Calculated properties

formula & space group & case & functional & remark & result & measured \\
\hline
ScGa₂AlO₆ & R3 & biaxially strained by -0.75% in the (0001) plane & GGA-PBE & - & hole mass (harmonic mean over directions) 2.087 m_e & - \\
ordered CuIn₀.₅Ga₀.₅O₂ & P3̄m1 & at 12 GPa & HSE06 hybrid DFT & - & calculated smallest direct gap 3.322 eV & - \\
ordered HgSe₀.₅Te₀.₅ & P4̄m2 & - & GGA-PBE & - & volume 34.1 Å³ per atom & - \\
ordered W₀.₅Mo₀.₅N & P3̄m1 & - & MACE-MPA-0 (machine-learned potential) & - & energy of formation -0.31 eV per atom & - \\
ordered Sn₀.₅Si₁.₅GeC & Pm & +3.6% [001]/[010] shear strain & PET-MAD-S 1.6 (machine-learned potential) & - & energy relative to the unstrained cell 3.952 meV/atom; shear stress 2.195 GPa & - \\
silicon carbide & P6₃mc & initialized in form 1 of P63mc & HSE06@PBE & - & calculated smallest direct gap 4.136 eV & SiC (cubic, F-43m): smallest direct gap 6.0 eV (300 K) \\
Heusler AuCuZn₂ & Fm3̄m & - & revPBE & without LO-TO splitting & top optical phonon 195 cm⁻¹ & - \\
CuTlO₂ & P6₃/mmc & - & DFT-LDA & doubtful: it includes the strain energy of another functional's geometry & energy of formation -0.75 eV per atom & - \\
ordered PbSe₀.₅Te₀.₅ & P4mm & +0.5% axial strain in the [001] direction & HSE06@PBE & - & calculated band gap 0.75 eV & unstrained PbSe0.5Te0.5 (alloy, Fm-3m): band gap 0.3 eV (300 K, optical gap) \\
BaNi₂P₂O₈ & R3̄ & - & GGA-PBEsol & - & largest spin moment on one atom 1.559 μB & ordered moment 2 μB (for Ni, 4.2 K, neutron diffraction) \\
CsRbPb2Br6 & P4/mmm & - & GGA-PBE & - & mean electron mass 0.21 electron masses & - \\
B3 zinc oxide & - & - & DFT-LDA & - & Poisson's ratio (Hill average) 0.379; longitudinal speed of sound in a polycrystal 6.036 km/s; transverse speed of sound in a polycrystal 2.669 km/s; elastic Debye temperature 400.6 K & ZnO (hexagonal, P63mc): Poisson's ratio 0.358 (polycrystal, 293 K); ZnO (wurtzite, P63mc): Debye temperature 416 K (calorimetric, low-temperature limit); ZnO (zincite, P63mc): longitudinal speed of sound 6.4 km/s, transverse speed of sound 2.95 km/s \\